First-principles data

formula & symmetry & system & method & remark & result & experimental value \\
\hline
PSF3 & Pmn21 & at 8 GPa & DD-RSH-CAM & - & computed bandgap 8.31 eV & - \\
HgZn3S4 & P3m1 & +2% biaxial strain in the (0001) plane & GW (G0W0@r²SCAN) & - & computed bandgap 1.94 eV & - \\
rhombohedral TaNbRuCo$_3$ & No. 160 & - & r²SCAN & - & length of lattice vector a 4.757 Å; unit-cell parameter c 12.47 Å; density 11.25 g cm⁻³; mean nearest-neighbour distance 2.539 Å & - \\
trigonal WMo$_2$TiSe$_8$ & No. 156 & - & HSE06+D3(BJ) & - & mean atomic volume 19.2 Å³/atom & - \\
Sr2AgCuS2F2 & P-4m2 & - & PET-MAD-S 1.6 (machine-learned potential) & - & mean atomic volume 17.9 Å³/atom & - \\
KVCl6 & F-43m & -2% uniaxial strain along [111] & HSE06 & - & length of lattice vector a 9.872 Å; density 2.091 g cm⁻³; mean nearest-neighbour distance 2.398 Å; min. K–1NN distance 3.465 Å; first-shell K bond distance (max.) 3.529 Å; average strain perpendicular to the loading direction 0.832 % & - \\
rhombohedral BaGe$_7$P$_{12}$ & No. 148 & - & r²SCAN & - & formation energy -0.22 eV atom⁻¹ & - \\
trigonal WTi$_2$S$_6$ & No. 162 & - & PBEsol+SOC & - & magnetic moment 0.15 μB per atom & - \\
MgCu4P2 & R-3m & +2% uniaxial strain along [11-20] & PBEsol & - & electronic density of states near the Fermi level (within about 0.2 eV) 0.148 states/eV per atom; strain energy E$_s$ 1.351 meV/atom; axial stress under uniaxial loading (tensile positive) 1.774 GPa & - \\
hexagonal PtTi$_2$Se$_2$Te$_4$ & No. 187 & on the lattice of PtMo2Se2Te4 & r²SCAN+rVV10 & - & mean nearest-neighbour distance 2.677 Å; mean distance between the titanium site and the 6 closest atoms 2.746 Å & - \\
trigonal Mg$_2$HgCdTe$_4$ & No. 156 & - & LDA (VWN) & - & hole effective mass (harmonic mean over directions) 0.149 mₑ & - \\
cubic NiSeTe & No. 198 & - & PBEsol & - & polycrystalline longitudinal sound velocity 4.527 km/s; v$_t$ (polycrystal) 2.395 km/s; Debye temperature from elastic constants 300.5 K & - \\
triclinic SrSbVO$_5$ & No. 2 & - & PBEsol & - & CBM effective mass 2.27 mₑ & - \\
cubic HgO & No. 216 & - & LDA & - & reflectance R at λ = 589 nm 24.31 %; refractive index at 589 nm 2.534; extinction coefficient at 589 nm 0.950; refractive index at 193 nm 2.091; extinction coefficient at 193 nm 0.419 & HgO (phase not stated): refractive index 2.37 (at 589 nm, lower of two listed values) \\
BaLuP2O8 & P-3m1 & - & BEEF-vdW & - & computed bandgap 0.00 eV & - \\
tetragonal Ca$_3$SbBrCl$_2$ & No. 123 & - & PBEsol & - & CBM effective mass 0.38 mₑ & - \\
cubic UAuCu$_4$ & No. 216 & - & PBEsol & doubtful: a reported test of magnetic order or of stability may not show what is said of it & magnetic moment 0.20 μB per atom & - \\
rhombohedral Lu$_4$Sb$_2$BiAs & No. 160 & R3m order with 30% unlike pairs & PBEsol & - & mean atomic volume 26.1 Å³/atom & - \\
orthorhombic AuCu$_5$ & No. 59 & +0.75% uniaxial strain along [001] & EAM (force field) & - & mean atomic volume 12.6 Å³/atom & - \\
tetragonal Nb$_3$MoRu$_2$ & No. 123 & +1.5% uniaxial strain along [001] & LDA & - & strain energy E$_s$ 2.937 meV/atom; axial stress under uniaxial loading (tensile positive) 3.946 GPa & - \\
orthorhombic Y$_2$Ga$_4$ScAlN$_8$ & No. 38 & - & r²SCAN & - & mean atomic volume 13.1 Å³/atom & - \\
bronze-phase TiO$_2$ & - & - & TPSS & - & computed minimum direct energy gap 3.042 eV & TiO2 (anatase, I41/amd): smallest direct gap 3.98 eV (experiment quoted from earlier work) \\
F6 Na1 Rh1 Sr1 & P312, #149 & +0.8% biaxial strain in the (0001) plane & PBEsol & - & strain energy E$_s$ 0.346 meV/atom; average of the two in-plane principal stresses (tension taken as positive) 0.472 GPa & - \\
Sr2MgAsPO8 & R3m & - & HSE06 & - & computed minimum direct energy gap 5.627 eV; median optical excitation energy 12.86 eV & - \\
Fe2 P2 U1 & P4/nmm, #129 & +1% biaxial strain in the (001) plane & PBEsol+SOC & - & magnetic moment 0.01 μB per atom & - \\
orthorhombic In$_3$AlSbP$_2$As & No. 46 & -1% biaxial strain in the (001) plane & TASK & - & computed minimum direct energy gap 1.044 eV & - \\
monoclinic C$_5$H$_5$NO$_3$S & No. 14 & at 4 GPa & r²SCAN+rVV10 & doubtful & hole effective mass (harmonic mean over directions) 5.494 mₑ & - \\
C6H8Al2O4 & P-1 & -1% uniaxial strain along [001] & rVV10 & - & CBM effective mass 0.83 mₑ & - \\
tetragonal Ti$_2$Ir$_2$CoCuAl$_2$ & No. 115 & spins 120° spiral & PBEsol & - & magnetic moment 0.00 μB per atom & - \\
rhombohedral Pb$_4$HgSe$_5$ & No. 166 & - & PBEsol & doubtful: the gap is so narrow that the bands may be inverted & CBM effective mass 0.12 mₑ & - \\
tetragonal SrCuO$_2$ & - & +1.5% uniaxial strain along [001], other dimensions held & CHGNet 0.3.0 (machine-learned potential) & - & strain energy E$_s$ 1.256 meV/atom; axial stress under uniaxial loading (tensile positive) 2.008 GPa & - \\
rhombohedral HgGa$_4$As$_4$Se & No. 160 & +1.2% uniaxial strain along [1-100] & PET-MAD-S 1.6+D3(BJ) (machine-learned potential) & - & mean atomic volume 23.7 Å³/atom & - \\